revPBE gives Mn3Pt in P6_3/mmc a total DOS at the Fermi energy of 0.469 states/eV per atom. DFT-r2SCAN gives SnO2 in Fd-3m (remark: doubtful) a harmonic average of the effective mass of holes over crystal directions of 3.180 m_0. PBE+D3(BJ) predicts that ordered Hf0.75Ti0.25SSe in P3m1 has a volume of 22 Å3/atom. DFT-PBE predicts that NbP in I4_1md (remark: without LO-TO splitting) has a highest phonon wavenumber at q = 0 (without LO–TO splitting) of 382 cm-1. In the lab, it shows a highest zone-centre phonon of 389.2 cm⁻¹ (non-centrosymmetric body-centred tetragonal (NbAs type), single crystal, 300 K, polarized micro-Raman). MACE-MPA-0 (machine-learned potential) predicts that ZrSn2SiO8 in Cmm2 has a volume of 11 Å3/atom. rev-vdW-DF2 predicts that SnZnO2 in C2/m (remark: doubtful) has a harmonic average of the effective mass of holes over crystal directions of 1.665 m_0. DFT-PBE gives ordered CdS0.5Se0.5 in R3m (+0.5% equibiaxial strain in (0001)) a harmonic average of the effective mass of holes over crystal directions of 0.235 m_0, a strain energy per atom of 0.222 meV per atom and a ⟨σ∥⟩ (tension positive) of 0.421 GPa. DFT-PBEsol gives K3ZnH5 in I4/mcm (+0.75% biaxial strain in the (100) plane) a strain energy per atom of -0.084 meV per atom and a ⟨σ∥⟩ (tension positive) of 0.292 GPa. DFT-PBE gives K4AgInH8 in Cmmm a mean density of states in a window of roughly ±0.4 eV centred on EF of 0.307 states/eV per atom. r2SCAN+D3(BJ) gives CuAlTi2O6 in R3 a volume of 10 Å3/atom. GW (G0W0@PBEsol) gives ordered Ge0.5Sn0.5O2 in Cmmm a calculated Eg (direct) of 2.675 eV. HSE06@PBE predicts that M'-type YTaO4 has a calculated band-gap energy of 5.9 eV. Experiment gives it an optical gap of 5.1 eV (at an unstated temperature, from absorption and luminescence, on a powder). PBE+U predicts that GdAuAsSb in P4/nmm has a net magnetic moment μ of 0.0 μB/atom. GFN1-xTB (tight binding) gives WTiSSe3 in P3m1 (-1.5% biaxial strain in the (0001) plane) a mean density of states in a window of roughly ±0.2 eV centred on EF of 0.278 states/eV per atom, a strain energy per atom of 3.902 meV per atom and a ⟨σ∥⟩ (tension positive) of -2.482 GPa. DFT-r2SCAN gives ordered Ge1.5Sn1.5N4 in P-6 (remark: without LO-TO splitting) a highest phonon wavenumber at q = 0 (without LO–TO splitting) of 870 cm-1. MACE-MPA-0 (machine-learned potential) predicts that Ba4Se3O in Pm-3m has an E_form of -2.0 eV/atom. HSE06@PBE predicts that GeSiO4 in I-4 (+1% uniaxial strain along [001]) has a calculated band-gap energy of 6.7 eV. DFT-PBEsol gives ordered In0.5Al0.5P0.5As0.5 in R3m (-1.5% biaxial strain in (0001), no Poisson relaxation) (remark: without LO-TO splitting) a highest phonon wavenumber at q = 0 (without LO–TO splitting) of 398 cm-1. DFT (LDA) gives rutile GeO2 in P4_2/mnm (+0.8% equibiaxial strain in (001)) a strain energy per atom of 1.298 meV per atom and a ⟨σ∥⟩ (tension positive) of 3.100 GPa. rev-vdW-DF2+U predicts that Sr2Ti2Sb2OF2 in I4/mmm (+1.5% biaxial strain in (001), no Poisson relaxation) has a mean density of states in a window of roughly ±0.2 eV centred on EF of 0.394 states/eV per atom. WC gives B2 AgMg a calculated band-gap energy of 0.0 eV. Experimentally, it has a band gap of 0 eV (metallic, no gap). DFT-r2SCAN predicts that Co in Fm-3m has a volume of 11 Å3/atom. In the lab, Co (Fm-3m) shows a volume of 11.17 Å³/atom (diffraction). DFT-r2SCAN gives FeCoPtNi in Pmm2 (+1.6% uniaxial strain along [010]) a mean density of states in a window of roughly ±0.2 eV centred on EF of 0.802 states/eV per atom, a mean magnitude of the group velocity on the Fermi surface of 3.250 10⁵ m/s, a spin polarization around the Fermi energy of -62.66 % and a largest single-site spin moment (m_max) of 3.044 Bohr magnetons. MACE-MPA-0 (machine-learned potential) predicts that Hf5C2N3 in C2/m (remark: without LO-TO splitting) has a highest phonon wavenumber at q = 0 (without LO–TO splitting) of 557 cm-1. DFT-PBE predicts that In3AlNSb3 in Pmm2 (-0.5% equibiaxial strain in (001)) has a cell parameter a of 4.283 angstrom, a lattice constant b of 4.334 angstrom, a c-axis length of 12.35 angstrom, a ρ of 5.436 g cm⁻³, an average nearest-neighbor distance ⟨dNN⟩ of 2.580 angstrom and a smallest first-neighbour distance of indium of 2.355 angstrom. PET-OMAD-S (machine-learned potential) gives B2AsSb in P3m1 a lowest optical-branch frequency at the BZ center (negative for an imaginary mode) of 86.67 cm-1. rVV10 gives CdI2 in P4_2/nmc an elastic stiffness coefficient c13 of 13.49 GPa, an elastic stiffness coefficient c33 of 19.44 GPa, an elastic stiffness coefficient c44 of 8.14 GPa and a Poisson's ratio (Hill) of 0.337. Experimentally, CdI2 (CdI2 type, P-3m1) has a Poisson's ratio of 0.305 (298 K, Hill average of single-crystal elastic constants, Brillouin scattering). RPBE gives cubic perovskite SrRuO3 a total DOS at the Fermi energy of 0.508 states/eV per atom, a spin polarization around the Fermi energy of 5.35 % and a largest single-site spin moment (m_max) of 1.028 Bohr magnetons. As measured, SrRuO3 (Pnma) has an ordered moment of 1.4 μB (for Ru, at a low temperature, by neutron diffraction, on a powder). HSE03 predicts that wurtzite AlSb has a calculated band-gap energy of 1.4 eV. When AlSb (zincblende, F-43m) is measured, the band gap is 1.65 eV. PET-OMat-S (machine-learned potential) predicts that TaC in P6_3mc has a volume of 14 Å3/atom. Experiment gives TaC (Fm-3m) a volume of 11.04 Å³/atom (diffraction). PET-OMat-S+D3(BJ) (machine-learned potential) gives GaB2As3 in P3m1 a volume of 16 Å3/atom. MACE-MPA-0 (machine-learned potential) predicts that ZnSc2GeO6 in P-6m2 (remark: without LO-TO splitting) has a highest phonon wavenumber at q = 0 (without LO–TO splitting) of 794 cm-1.